Compound, Space group, Case, lab value, Method, Remark, Result
WSe3, P4/nmm, -, -, DFT-PBE, doubtful, density of states within about 0.2 eV of the Fermi energy 0.206 states/eV per atom
RuFeNiSi6, Imm2, -, -, MACE-MPA-0 (machine-learned potential), -, lowest zone-center optical phonon frequency (negative if imaginary) 95.20 1/cm
AlB2N3, Cm, -, -, DFT-PBE, -, "cell length a 13.60 Å; lattice constant b 2.640 Å; c lattice constant 7.519 Å; mass density 2.623 g/cc; mean nearest-neighbour (NN) spacing 1.513 Å; ∠(a, c) of the conventional cell 121.8 °"
InGa5P3As3, Cm, "(001) biaxial strain, ε∥ = -2.25%, ε⊥ = 0", -, PBEsol+D3(BJ), -, hole conductivity effective mass (directional harmonic mean) 0.188 m_0
GaAlNP, Pmm2, -2% (001) biaxial strain, -, DFT (LDA), doubtful, density of states within about 0.2 eV of the Fermi energy 0.076 states/eV per atom
Hf2TiVO8, Pm, +0.75% (010) biaxial strain, -, DFT-PBEsol, -, volume 18.4 Å³/atom
ordered KTa0.5Nb0.5O3, R-3m, -, -, DFT-PBE, doubtful, hole conductivity effective mass (directional harmonic mean) 1.409 m_0
MgSb2O6, Cmmm, -, MgSb2O6 (P42/mnm): volume 10.97 Å³/atom (diffraction), MACE-MPA-0 (machine-learned potential), -, volume 11.8 Å³/atom